Computed values

Q: What does HISS give for C14H18Ag2Cl4N2 [C2/m] (under biaxial strain of -1.5% in the (001) plane)?
A: The calculated lowest direct band-gap energy E_dir is 1.851 eV.

Q: What does PBE0@PBE give for BiSBr [Pnma] (on the lattice of BiSI)?
A: The calculated lowest direct band-gap energy E_dir is 3.481 eV.
Experimentally, BiSBr (Pnma) has a smallest direct gap of 2.03 eV (film, photothermal deflection spectroscopy).

Task: estimate the vdW-DF result for SrSnSb2O8 [C2/m].
Answer: calculated lowest direct band-gap energy E_dir 1.893 eV

Q: What does SOGGA11-X give for strontium sulfide [Pm-3m] (at 1.5 gigapascals)?
A: The calculated lowest direct band-gap energy E_dir is 4.587 eV.
When SrS (NaCl structure, Fm-3m) at ambient pressure is measured, the smallest direct gap is 4.83 eV (2 K, at X).

Task: estimate the PBEsol+D3 result for gold(III) bromide [P2_1/c] (in the unit cell of AuCl3).
Answer: calculated lowest direct band-gap energy E_dir 0.351 eV

Task: estimate the HSE06+D3 result for SrSb4O6Br2 [I4/mmm] (under biaxial strain of +0.75% in the (001) plane).
Answer: calculated lowest direct band-gap energy E_dir 1.506 eV, E_strained − E_unstrained 1.192 meV/atom and mean in-plane normal stress in the tension-positive convention 1.453 GPa

Q: What does LDA give for K2Na2PoSe [P4/nmm]?
A: The calculated lowest direct band-gap energy E_dir is 1.165 eV.

Task: estimate the DD-r²SCANH result for sodium hexafluorotantalate [Fm-3m] ((111) plane strained biaxially by +3%, remaining dimensions unchanged).
Answer: calculated lowest direct band-gap energy E_dir 13.24 eV

Q: What does HSE06@PBE give for In3Ga4AlP8 [Pm] (strained +2.25% in shear between [100] and [010])?
A: The calculated lowest direct band-gap energy E_dir is 1.765 eV.

Q: What does M06-HF give for RbInI4O12 [C2] (under biaxial strain of +1% in the (001) plane)?
A: The calculated lowest direct band-gap energy E_dir is 11.09 eV.

Q: What does HSE06+D3(BJ) give for C5H4N2O3Se2 [P-1] (in the unit cell of C5H4N2O3S2)?
A: The calculated lowest direct band-gap energy E_dir is 3.227 eV.

Task: estimate the evGW0@r²SCAN result for orthorhombic AgCNS (+2% uniaxial deformation along [001]).
Answer: calculated lowest direct band-gap energy E_dir 4.004 eV

Task: estimate the r²SCANh result for PtC2O4 [P2_1/c].
Answer: calculated lowest direct band-gap energy E_dir 2.564 eV and median optical excitation energy 8.002 eV

Task: estimate the PBEsol+SOC result for NiPbCl6 [R-3].
Answer: calculated lowest direct band-gap energy E_dir 0.554 eV

Q: What does v2-sregTM give for ScAg3As2O8 [C2/m] (under biaxial strain of +2.4% in the (100) plane)?
A: The calculated lowest direct band-gap energy E_dir is 1.378 eV.

Q: What does DD-RSH-CAM give for MgB2GeO6 [R-3]?
A: The calculated lowest direct band-gap energy E_dir is 8.964 eV and the median optical excitation energy is 16.68 eV.

Q: What does WC give for CuY2PSe2 [I-4m2]?
A: The calculated lowest direct band-gap energy E_dir is 1.188 eV.

Q: What does SCAN+rVV10 give for LaSH [P-6m2] (in the unit cell of YSH)?
A: The calculated lowest direct band-gap energy E_dir is 2.617 eV.

Task: estimate the HSE06+D3(BJ) result for MgSn3Zn2O6 [Cmm2].
Answer: calculated lowest direct band-gap energy E_dir 1.437 eV

Q: What does HSE06 give for In2Ga2PSb3 [P-4m2]?
A: The calculated lowest direct band-gap energy E_dir is 0.419 eV.

Task: estimate the DD-PBE0 result for PbSnO3 [I4/mcm] (+1.5% biaxial strain in the (001) plane).
Answer: calculated lowest direct band-gap energy E_dir 3.251 eV
In experiments on unstrained PbSnO3 (Fd-3m), the band gap is 2.8 eV (powder, UV-vis diffuse reflectance).

Q: What does HSEsol give for InSb5Te9 [P3m1]?
A: The calculated lowest direct band-gap energy E_dir is 0.463 eV.

Q: What does r2SCAN give for SnGe4SiN8 [Pm]?
A: The calculated lowest direct band-gap energy E_dir is 2.382 eV.

Task: estimate the HSE06 result for InAl4N2P3 [R3m] (under biaxial strain of +2% in the (0001) plane).
Answer: calculated lowest direct band-gap energy E_dir 0.723 eV, E_strained − E_unstrained 9.237 meV/atom and mean in-plane normal stress in the tension-positive convention 4.092 GPa